We ran r²SCAN on CaGa2SiP2N2 (Fmm2) and found that its ΔE_f is -0.6 eV/atom.

We ran Stillinger-Weber (force field) on zinc selenide (+1.5% [111] uniaxial strain) and found that its total energy per atom referenced to zero strain is 1.276 meV/atom and its uniaxial stress (tension positive) is 1.183 GPa.

When Hg6S2TeSe3 (P1) is calculated with Stillinger-Weber (force field), the bulk elastic modulus is 55 GPa.

When Ti3Rh (Pm-3n) is calculated with PBEsol+DMFT, the theoretical band gap E_g is 0.0 eV.

We ran r2SCAN+D3(BJ)-ATM on BaGaAlTe4 (P4/nbm) and found that its frequency of the lowest Γ-point optical mode (negative values denote imaginary frequencies) is 30.14 1/cm, its average high-frequency dielectric constant is 6.775 and its mean long-wavelength refractive index is 2.603.

We ran MACE-MPA-0 (machine-learned potential) on Mg4La2AlInO2 (I4/mmm) and found that its bulk elastic modulus is 57 GPa.

When ordered Mg0.75Zn0.25O (Pmm2) is calculated with HSE06, the theoretical band gap E_g is 3.6 eV.

When Ta3Co2In3 (P-62m) is calculated with r²SCAN (remark: without LO-TO splitting), the ω_max(Γ) is 214 1/cm.

When YFI2 (P63/mmc) is calculated with vdW-DF3-opt1, the frequency of the lowest Γ-point optical mode (negative values denote imaginary frequencies) is 17.12 1/cm.

We ran PET-MAD-S 1.6 (machine-learned potential) on KRhTe2 (P-3m1) and found that its atomic volume is 28 Å^3/atom.

When InAl2PN2 (P3m1) is calculated with GGA-PBEsol, the bulk elastic modulus is 123 GPa.

We ran r²SCAN on MgScTi (P4/nmm) and found that its theoretical band gap E_g is 0.0 eV.

We ran HSE06 on orthorhombic palladium monosilicide (-3% equibiaxial strain in (001)) and found that its atomic volume is 14 Å^3/atom. Experimentally, unstrained PdSi (Pnma) has a volume of 14.65 Å³/atom (diffraction).

When CaAgSi3 (I4mm) is calculated with HSE06, the density of states within about 0.2 eV of the Fermi energy is 0.196 states/eV per atom.

When CaThI6 (C2/m) is calculated with r2SCAN+D3(BJ), the a is 7.620 angstrom, the lattice constant b is 13.01 angstrom, the unit-cell edge length c is 7.607 angstrom, the volumetric mass density is 4.804 g cm⁻³, the average nearest-neighbor distance ⟨d_NN⟩ is 3.073 angstrom and the lattice angle β of the conventional cell is 108.6 degrees.

We ran HSE06 on TiPdIrAu (I-4m2) and found that its ΔE_f is -0.5 eV/atom.